First-principles data

1. ScInS3 (Cmc21): r2SCAN+rVV10 volume 22.4 Å³ per atom
2. Fe4CoSi (P4/mmm): r²SCAN magnetic moment 0.00 μB per atom
3. YPt$_2$In (P6$_3$/mmc, No. 194): G0W0 from r2SCAN lifetime of electrons at 2 eV by G0W0 7.4 fs, inelastic mean free path of electrons at 2 eV by G0W0 3.5 nm, inelastic mean free path of electrons at 5 eV by G0W0 1.0 nm, lifetime of holes at 2 eV by G0W0 8.6 fs, inelastic mean free path of holes at 2 eV by G0W0 1.8 nm
4. In4Sb3Se (I-42m), (101) surface, another cut: r2SCAN+rVV10 surface energy 0.40 J/m²
5. Li2SnTeO6 (Pnn2): HSE06 theoretical band gap 4.32 eV; vs observed: band gap 4.0 eV
6. Ti$_5$Si$_3$N (P6$_3$/mcm, No. 193): r²SCAN width of the hyperbolic range of photon energy 0.00 eV, chroma C* 2, lightness L* 76, redness a* 1, yellowness b* 1, least plasma energy over polarisations 2.32 eV
7. Y$_2$Zr$_2$N$_3$(01-18) surface (R-3m, No. 166): r²SCAN surface energy 1.14 J/m²
8. MgV$_3$O$_9$ (C2/c, No. 15): r2SCAN+U largest atomic moment 0.33 μB, magnetisation 0.06 T, lead of parallel spins over the best other order 2 meV per magnetic atom
9. inverse Heusler Co2FeAl (F-43m), double counting: fixed, bands: r2scan, kelvin: 600, wavelength: 5000: r2SCAN+DMFT at 600 K with a fixed double counting, paramagnetic, from the conductivity under 0.5 eV plasma energy of the conductivity under 0.5 eV by DMFT 3.71 eV
10. Pb$_4$Zr$_3$TiO$_{12}$ (Pm, No. 6): r²SCAN density 7.84 g/cm³, energy above competing phases 31 meV/atom, cohesive energy 6.02 eV/atom
11. SrBiO$_3$ (R3, No. 146): AMSET without the carriers' screening of phonons (r2SCAN's bands fitted to HSE06's, with spin-orbit coupling) share of polar phonons in the pure crystal's scattering of electrons at 900 K 86 %, ratio of the best axis's peak power factor with electrons at 900 K by AMSET to the worst axis's at that doping 1.1, peak power factor with electrons at 900 K by AMSET along the best axis 0.4 μW/(cm K²), conductivity with 10¹⁹ electrons per cm³ at 900 K by AMSET 0.00 S/cm, mobility with 10¹⁹ electrons per cm³ at 900 K by AMSET 0.0 cm²/(V s)
12. AgZnInTe$_3$(110) surface (I-42d, No. 122): r2SCAN+rVV10 ionization energy 5.34 eV
13. Ta2S3 (P21/m): r2SCAN+rVV10 formation energy -1.18 eV per atom
14. HgNO$_2$ (P2$_1$/c, No. 14): HSE06 theoretical least direct gap 3.37 eV
15. Ba2BiIrO6 (R-3), (211) surface: r²SCAN surface energy 0.67 J/m²
16. Al4SiC4 (P63mc): a photodiode's simulation (drift-diffusion, with HSE06's gap and carriers and r2SCAN+rVV10's spectrum) (remark: for evenly absorbed light, since the calculation absorbs none) photodiode bandwidth 10.92 GHz, saturation current density 4826.7 A/cm²
17. SmCrO$_3$ (Pnma, No. 62), temperature: 300, mass of: Sm, mass: 45.0: Boltzmann equation in r2SCAN+U, with Sm's mass set to 45 (remark: without scattering by spins) lattice thermal conductivity along b at 300 K by the Boltzmann equation in r2SCAN+U, with one element's mass changed 11.47 W/(m K), lattice thermal conductivity along c at 300 K by the Boltzmann equation in r2SCAN+U, with one element's mass changed 11.67 W/(m K)
18. MgPt$_2$Sn$_2$ (Pmmn, No. 59): r2SCAN+rVV10, with independent particles film's extinction coefficient k at 193 nm 1.96, film's refractive index n at 193 nm 1.51
19. CaNiIn$_4$ (Cmcm, No. 63): r²SCAN volume 22.4 Å³ per atom; vs observed: volume 22.13 Å³/atom (diffraction)
20. Ag2HgSiSeS3 (Cm): PBEsol, with the gap widened to HSE06's electronic permittivity with the gap widened to HSE06's 6.9, static permittivity with the gap widened to HSE06's 13.2
21. NbSi(110) surface (Pnma, No. 62): r²SCAN surface energy 1.67 J/m²
22. Mn$_3$Sn(PO$_4$)$_4$ (Pm, No. 6): r2SCAN, with a whole hole cross-section at the first peak of the P K edge with a whole hole 0.715 Mb, first peak of the P K edge with a whole hole 2152.24 eV, first inflection of the P K edge with a whole hole 2151.4 eV, tallest peak of the P K edge with a whole hole 2152.2 eV
23. SrCdIn4 (Cmcm): r²SCAN magnetic moment 0.00 μB per atom
24. Heusler Co$_2$VSn: r2SCAN+DMFT at 600 K with a fixed double counting, paramagnetic, from the conductivity under 0.5 eV plasma energy of the conductivity under 0.5 eV by DMFT 3.25 eV
25. RaAg$_2$GeS$_4$(010) surface (I222, No. 23): r2SCAN+rVV10 (remark: perhaps lowered by a distortion) surface energy 0.55 J/m²
26. Sc$_2$IrO$_6$ (P321, No. 150), gap: HSE06, wavelength: 365, period: 100, width: 30, height: 150: Meep, on r2SCAN with the gap of HSE06 wire-grid extinction ratio at 365 nm 11.2 dB, wire-grid transmittance at 365 nm 76 %
27. CuBeGaSe$_3$ (I-42d, No. 122), temperature: 600, bands: hse06, carriers: electrons, doping: 19: phonons at Γ and the response to a field (r2SCAN+rVV10) static permittivity, as AMSET was given it 9.8, polar phonon's effective energy 38 meV
28. Sc$_2$GeO$_5$ (C2/c, No. 15): Boltzmann equation in r2SCAN share of the lattice thermal conductivity that is tunnelling between modes at 300 K by the Boltzmann equation in r2SCAN 7.96 %, lattice thermal conductivity in r2SCAN at 300 K in the worst direction 9.08 W/(m K), mean width of the phonons, as a share of their frequency, at 300 K by the Boltzmann equation in r2SCAN 1.25 %
29. FeB (I4$_1$/amd, No. 141): r²SCAN density 6.78 g/cm³, energy above competing phases 8 meV/atom, cohesive energy 5.69 eV/atom, states at Fermi level 0.42 per eV per atom; vs observed: FeB (Pnma): density 6.75 g/cm³
30. La$_4$PdCu$_3$ (Pmm2, No. 25): r²SCAN shear modulus 10 GPa, Young's modulus 27 GPa
31. Nb$_3$Si$_2$(211) surface (P4/mbm, No. 127): r²SCAN surface energy 2.13 J/m²
32. AgMg$_2$GaS$_4$ (I-42m, No. 121): ensemble Monte Carlo (on r2SCAN's valleys corrected by HSE06) fall of the electrons' velocity between the field of its maximum and twice that field 34 %, maximum drift velocity of electrons 1.81 10⁷ cm/s, field at which electrons reach 90% of their maximum velocity 79 kV/cm, electron mobility along the field by Monte Carlo 380 cm²/(V s), field at the electrons' peak velocity 110 kV/cm, mean energy of electrons at 100 kV/cm 0.263 eV